Calculated properties

HSE06@PBE gives Cd2PbSeTe2 in Imm2, No. 44 (at 6 gigapascals) a calculated bandgap energy of 1.40 eV.

HSE03 predicts that an isolated sheet of HfS2 has a calculated bandgap energy of 1.93 eV.

HSEsol gives HfZrO4 in P-4m2 (on the lattice of HfGeO4) a calculated bandgap energy of 6.03 eV.

DFT-LDA predicts that HfMn2O6Ti in R3, No. 146 ((0001) plane strained biaxially by -1%) has a calculated bandgap energy of 0.52 eV.

When unstrained PtS (P42/mmc) is measured, the optical gap is 1.4 eV (at an unstated temperature, by diffuse reflectance). r2SCAN meta-GGA predicts that cooperite (PtS) ((001) plane strained biaxially by -0.75%) has a calculated bandgap energy of 0.77 eV.

DFT (PBE) gives Ir3Ni3GeSi2 in P-6 (-2.25% biaxial strain in the (0001) plane) a calculated bandgap energy of 0.00 eV.

DFT (PBE) predicts that HfMo2N6W3 in P-3m1, No. 164 (at 4 gigapascals) has a calculated bandgap energy of 0.00 eV.

DFT (PBE) gives Fe3O6Ti in R3, No. 146 ((0001) plane strained biaxially by +2%) a calculated bandgap energy of 0.00 eV.

DFT (PBE) gives LiHS in Pmc21 a calculated bandgap energy of 3.52 eV.

HSE06@PBE predicts that C7PbSi4 in P-6, No. 174 (+1.5% [1-100] uniaxial strain, lateral dimensions fixed) has a calculated bandgap energy of 0.68 eV.

AM05 gives GeO8Si3 in C2, No. 5 a calculated bandgap energy of 4.84 eV.

HSE06@PBE predicts that S4Se2Zr3 in P-1, No. 2 ((001) plane strained biaxially by +1%) has a calculated bandgap energy of 1.66 eV.

LAK gives BiO6RuTi2 in R3, No. 146 a calculated bandgap energy of 0.00 eV.

DFT (PBEsol) gives mullite-type Al4Bi2O9 ((001) plane strained biaxially by +1%) a calculated bandgap energy of 2.73 eV.

In experiments on K0.5Bi0.5TiO3 (alloy, P4mm) at ambient pressure, the optical gap is 3.01 eV (ceramic, direct-gap Tauc plot, UV-visible Tauc plot). revPBE gives BiKO6Ti2 in Fm-3m, No. 225 (at 2 gigapascals) a calculated bandgap energy of 1.49 eV.

r2SCAN+rVV10 gives GaAlAs2 in P3m1 (+1.5% biaxial strain in the (0001) plane) a calculated bandgap energy of 1.06 eV.

DFT-LDA predicts that calcio-olivine (Ca2O4Si) ((100) plane strained biaxially by +2%) has a calculated bandgap energy of 4.01 eV.

rev-vdW-DF2 predicts that an isolated sheet of Ge2SeTe (in-plane εxx = εyy = +6%) has a calculated bandgap energy of 1.00 eV.

In experiments on KLuS2 (R-3m), the optical gap is 4.03 eV (at room temperature, by photoluminescence excitation, on Eu-doped single-crystalline platelets). HSE06@PBE gives KLuS2 in R-3m, No. 166 a calculated bandgap energy of 3.38 eV.

Experimentally, unstrained I3Sb (R-3) has a band gap of 2.1 eV (single crystal, 295 K, optical absorption). r2SCAN+D3(BJ) predicts that rhombohedral I3Sb ((0001) plane strained biaxially by +3%) has a calculated bandgap energy of 2.15 eV.

When unstrained CuN2Ta (delafossite, R-3m) is measured, the band gap is 1.5 eV (powder, diffuse reflectance). r2SCAN meta-GGA gives delafossite CuN2Ta in R-3m, No. 166 ((10-10) plane strained biaxially by +1.6%) a calculated bandgap energy of 0.73 eV.

PW91 gives CGeSi2 in P3m1, No. 156 ((0001) biaxial strain, ε∥ = +3%, ε⊥ = 0) a calculated bandgap energy of 0.00 eV.

GLLB-SC gives an isolated sheet of GeI4Mg (fixed CdGeI4 cell) a calculated bandgap energy of 3.76 eV.

TPSS predicts that Ge2STe in Cm, No. 8 (uniaxially strained by +1.2% along [100]) has a calculated bandgap energy of 0.65 eV.

Experiment gives unstrained AgInSe2 (chalcopyrite, I-42d) a band gap of 1.24 eV. DFT (PBE) predicts that chalcopyrite AgInSe2 ((001) plane strained biaxially by +2%) has a calculated bandgap energy of 0.00 eV.

GW (G₀W₀@PBE) gives LaScSb2O6 in R3m a calculated bandgap energy of 4.71 eV.

TPSS predicts that AgAs2CuS2 in Pmn21, No. 31 ((010) plane strained biaxially by -1%) has a calculated bandgap energy of 0.00 eV.

rev-vdW-DF2 predicts that SiH in P-3m1 (-3% biaxial strain in the (0001) plane, other dimensions held) has a calculated bandgap energy of 1.89 eV.

HSE06@PBE gives AlBN2 in R3m, No. 160 ((0001) plane strained biaxially by -1%) a calculated bandgap energy of 4.39 eV.

WC predicts that V6SnSb in Pm-3 has a calculated bandgap energy of 0.00 eV.

DFT-LDA predicts that HfN2Ru in P-6m2, No. 187 has a calculated bandgap energy of 0.00 eV.

B3PW91 predicts that Cd3HgSe2Te2 in Pmm2, No. 25 ((001) biaxial strain, ε∥ = -3%, ε⊥ = 0) has a calculated bandgap energy of 1.41 eV.